Calculated properties

ScPtGa (P-62m)
functional: HSE06
theoretical E_gap: 0.00 eV

RbBaHgAs (F-43m)
functional: PET-OMAD-S (machine-learned potential)
remark: without LO-TO splitting
maximum zone-center phonon frequency (no LO-TO splitting): 104 cm-1

Al2Ga2SnAs2Se (C2)
functional: TM
remark: doubtful
hole eff. mass (directional harmonic avg.): 0.466 m_0

ZrTi2AlIn2 (I4/mmm)
functional: PET-OMat-S (machine-learned potential)
B_0: 93 GPa

Fr6S2IBr (P-6m2)
functional: PBEsol
remark: doubtful
hole eff. mass (directional harmonic avg.): 5.336 m_0

MgBeZn4S6 (P3m1)
functional: LAK
electron effective mass: 0.26 m_0

palladium monogermanide (P213)
functional: MS-PBEl
remark: doubtful: the cell isn't fully relaxed
V/N: 15.5 A^3/atom
experimental value: PdGe (Pnma): volume = 15.75 Å³/atom (diffraction)

LiLa2AuO2Se2 (P-4m2)
functional: r²SCAN+D3(BJ)-ATM
remark: without LO-TO splitting
maximum zone-center phonon frequency (no LO-TO splitting): 443 cm-1

Rh3In4 (Cmmm)
functional: r2SCAN
λ_e-ph: 0.317
electronic mean free path ℓ at room temperature: 11.83 nm

La2CuAuZn4Ge2 (Amm2)
functional: HSE12s
N(E) within ~0.4 eV of E_F: 0.337 states/eV per atom
mixing energy relative to LaAuZn2Ge and LaCuZn2Ge in the I4mm structure: 0.060 meV/atom

MgAg2SiSe4 (I-42m), +1.5% [001] uniaxial strain
functional: HSE06
remark: without LO-TO splitting
maximum zone-center phonon frequency (no LO-TO splitting): 423 cm-1

Lu3GaN (Pm-3m)
functional: PBEsol
direction-averaged Drude plasma frequency: 3.519 eV
direction-averaged ρλ: 20.48 10⁻¹⁶ Ω m²
Poisson's ratio (Voigt–Reuss–Hill average): 0.202
polycrystalline longitudinal sound velocity: 4.468 km/s
transverse sound velocity v_t of the polycrystalline aggregate: 2.729 km/s
elastic-constant Debye temperature T_D: 337.5 K